orthorhombic Ta₃Ga₂B₂ (tantalum gallium boride) (space group Immm) by PET-OMAD-S (machine-learned potential) => Debye characteristic temperature from elastic data 404.9 K
WRu2Cu (space group Cmcm) by r2SCAN => ΔEf 0.09 eV per atom
orthorhombic LaYGe₂ (lanthanum yttrium germanide) (space group Amm2) by HSE06 (remark: doubtful: it includes the strain energy of another functional's geometry) => ΔEf -0.94 eV per atom
cubic intermetallic MnGa₄ (space group Im-3m), +2% biaxial strain in the (111) plane, other dimensions held by r2SCAN => nearest-neighbor distance averaged over all atoms 2.438 Å, shortest Ga–neighbor distance in the first coordination shell 2.413 Å, maximum first-shell bond length around gallium 2.456 Å
trigonal HfPtS₃Te (space group P3m1) by HSE06+D3(BJ) => calculated band gap 0.49 eV
MnCo2Ge (space group Fm-3m), at 10 GPa by HSE06 => magnetic moment 1.31 μB/atom; vs experimental value: MnCo2Ge (Fm-3m) at ambient pressure: saturation moment per atom 1.245 μB (5 K, SQUID magnetometry)
Ge2AlGa3O8 (space group P1) by PBEsol (remark: doubtful) => average electron effective mass 1.60 m_0
tetragonal intermetallic ZrPtPd₂ (space group P4/mmm) by vdW-DF2 => ΔEf -0.86 eV per atom
trigonal Cr₆S (chromium sulfide) (space group P-31m) by GAM => compression modulus 204 GPa
trigonal intermetallic W₄CuAl₃ (space group P3m1) by EAM (force field) => compression modulus 103 GPa
rhombohedral Ga₄NP₂As (space group R3m) by r2SCAN (remark: without LO-TO splitting) => top zone-centre optical mode 591 cm^-1
monoclinic ordered Ga₀.₄Al₀.₆As (space group Cm) by HSE06 => calculated lowest direct band-gap energy E_dir 2.231 eV
Mo2Si3C5 (space group R3m), -1% biaxial strain in the (0001) plane by PBEsol => average volume per atom 11.0 Å3/atom
monoclinic intermetallic In₄Pb (space group C2/m) by PBEsol => density of states within about 0.4 eV of the Fermi energy 0.458 states/eV per atom, highest Γ-point phonon frequency of the simulation cell 110.8 cm^-1
L10 AuCu (space group P4/mmm), -2.4% uniaxial strain along [001] by EAM (force field) => min. optical phonon freq. at Γ (imag. as negative) 146.5 cm^-1
RuCuAl4 (space group P3m1) by PBEsol => min. optical phonon freq. at Γ (imag. as negative) 72.30 cm^-1